compound & symmetry & experiment & theory & volume [Å³/atom] \\
\hline
1T-NiTe2 & P-3m1 & volume 22.94 Å³/atom (diffraction) & r2SCAN+rVV10 & 22.6 \\
Cu$_3$PdPt$_2$ & P4/mmm & - & MACE-MPA-0 (machine-learned potential) & 13.8 \\
bismuth oxyselenide (Bi$_2$O$_2$Se) & I4/mmm & volume 18.49 Å³/atom (diffraction) & rMS-RPBEl & 18.9 \\
Mo$_2$WNb & P4/mmm & - & GGA-PBEsol & 15.9 \\
InHg$_2$AgSe$_4$ & I-42m & - & rev-vdW-DF2 & 29.7 \\
Ir$_{10}$VTa & C2/m & - & r²SCAN & 14.3 \\
In3BP4 & Pmm2 & - & GFN1-xTB (tight binding) & 22.4 \\
NiCaSiGe$_2$ & I4mm & - & PET-OMat-S (machine-learned potential) & 17.8 \\